Calculated properties

PBEsol gives O_i^0 in hexagonal Na2Be3S4 [P-6m2] (supercell size: 27 atoms) a largest shift of a host atom of 0.982 Å.
PBE predicts that orthorhombic HfZrSiN4 [I212121] has a hole mass (harmonic mean over directions) of 1.034 m_e.
HSE06@PBE gives a sheet of epsilon-InSe [P-6m2] (2 layers) an electron affinity of 4.37 eV. Measurements on InSe (layered, R3m) find an electron affinity of 4.45 eV (few layers).
PBE+D3(BJ) predicts that orthorhombic tridymite (silica) [C2221] (remark: doubtful: it includes the strain energy of another functional's geometry) has a formation energy of -2.71 eV per atom. Experimentally, SiO2 (quartz, P3121) has a formation enthalpy of -217.5 kcal/mol (298 K).
PBEsol gives the orthorhombic FeNiB2 (100) surface [Pmn21] (film 9.2 angstroms in thickness) (remark: doubtful) a surface energy of 3.39 J/m².
PBEsol predicts that Li_i^0 in eskolaite (chromia) (supercell size: 40 atoms) has a largest shift of a host atom of 0.169 Å.
rev-vdW-DF2 predicts that monoclinic Ni2P2As3F3 [Cm] has a formation energy of -0.68 eV per atom.
LDA gives the orthorhombic CoNiSi2 (110) surface [Pmm2] (film 4.3 angstroms in thickness) a magnetic moment of 0.00 μB per atom.
r2SCAN+D3(BJ) gives an atomically thin sheet of Janus SnSSe [P3m1] (3-layer) (remark: doubtful) an electron affinity of 5.07 eV.
HSE03 predicts that the rutile titanium dioxide (001) surface (film 8.8 angstroms in thickness) has a computed band gap of 3.81 eV. In experiments on bulk TiO2 (rutile, P42/mnm), the band gap is 3.03 eV (direct forbidden).
PBE predicts that the γ-copper(I) bromide (110) surface (film 6.1 angstroms in thickness) has a computed band gap of 1.16 eV. In experiments on bulk CuBr (zincblende, F-43m), the band gap is 3.1 eV.
PBEsol predicts that Ba2LaTaO6 [Pm] has a computed widest gap near the Fermi level of 2.949 eV and a computed gap between filled and empty levels of 2.949 eV.
PET-MAD-S 1.6 (machine-learned potential) predicts that monoclinic Pb3S2Se [C2/m] has a bulk modulus of 53 GPa.
PBE gives orthorhombic CdZn4STe4 [Imm2] a formation energy of -0.50 eV per atom.
vdW-DF-C09 gives a neutral W-on-Mo antisite in WMoSe4 [P-6m2] (24-atom cell, from the pure elements) (remark: doubtful: it includes the strain energy of another functional's geometry) a formation energy of 0.47 eV.
LDA predicts that an atomically thin sheet of α-tin monoxide [P4/nmm] (3-layer) has a computed band gap of 0.47 eV. Experiment gives SnO (P4/nmm) an optical gap of 4.2 eV (nanostructure, 1 layer, electron energy-loss onset).
HSEsol gives the tetragonal YSc2InN4 (100) surface [I4/mmm] (film 9.3 angstroms in thickness) a computed smallest direct gap of 2.084 eV.
r2SCAN+D3(BJ) predicts that the (100) surface of α-CdSO4 [Pmn21] (16.3 Å film) has an electron affinity of 4.26 eV.
PBEsol gives cubic ordered Cs0.75Rb0.25F [Pm-3m] a shear modulus (Hill average) of 11.32 GPa, a Young's modulus (Hill average) of 29.67 GPa, a highest zone-centre vibration of the computed cell of 146.6 cm⁻¹, an energy of mixing from RbF and CsF in the Fm-3m structure of 9.577 meV/atom, a Poisson's ratio (Hill average) of 0.311 and a longitudinal speed of sound in a polycrystal of 3.004 km/s.
PBEsol gives the 3C-aluminum nitride (110) surface (film 4.7 angstroms in thickness) a computed band gap of 1.63 eV. Measurements on bulk AlN (zincblende, F-43m) find a band gap of 5.34 eV.
PBE+D3(BJ) gives an atomically thin sheet of rhombohedral bismuth selenide (3-layer) an ionization energy of 5.50 eV.
r²SCAN predicts that Al_In in rhombohedral ScInZr2N4 [R3m] (1 out of 4) has a lattice constant a of 3.232 Å, a lattice constant c of 31.45 Å, a mean distance from the doped site to its 6 nearest neighbours of 2.178 Å and a change in volume per atom of -2.072 %.
MACE-MPA-0 (machine-learned potential) gives monoclinic InCu3O2 [P2] a lowest optical phonon at the zone centre (negative if imaginary) of 27.50 cm⁻¹.
PBE+D3(BJ) predicts that v_S^0 (next to 3 Mo) in trigonal MoNbS2Se2 [P3m1] (supercell size: 24 atoms) has a mean outward shift of the defect site's first shell of neighbours of -0.013 Å and a largest shift of a host atom of 0.061 Å.
PBE gives tetragonal ordered Ta0.5Nb0.5Al3 [P4/mmm] a lattice constant a of 3.856 Å and a lattice constant c of 8.605 Å.
RPBE gives monoclinic Si2GeO6 [C2] (remark: doubtful) a hole mass (harmonic mean over directions) of 3.443 m_e.
TPSS gives As_S (site 2 of 5) in trigonal ZrSn2S5Se [P3m1] (x_As = 5%) (remark: doubtful: the moment doesn't fit the electron count, so bands are partly filled on this k-mesh) a net spin moment of the cell of 0.778 μB and a largest spin moment on one atom of 0.210 μB.
RPBE predicts that a neutral Si vacancy (next to 4 C) in GeSi3C3Sn [P3m1] (32-atom cell) has a density of states within about 0.4 eV of the Fermi level of 0.162 states/eV per atom.
SevenNet-l3i5 (machine-learned potential) gives WTiN2 [P-3m1] a formation energy of -0.89 eV per atom.
PBE gives orthorhombic Li7Sn2 [Cmmm] a density of states within about 0.4 eV of the Fermi level of 0.173 states/eV per atom.
rVV10 predicts that the (100) surface of GeSc2Se2Te2 [Imm2] (8.6 Å film) has an electron affinity of 4.20 eV.
LDA gives ZrTiGe2Si2 [C2] a density of states within about 0.2 eV of the Fermi level of 0.365 states/eV per atom.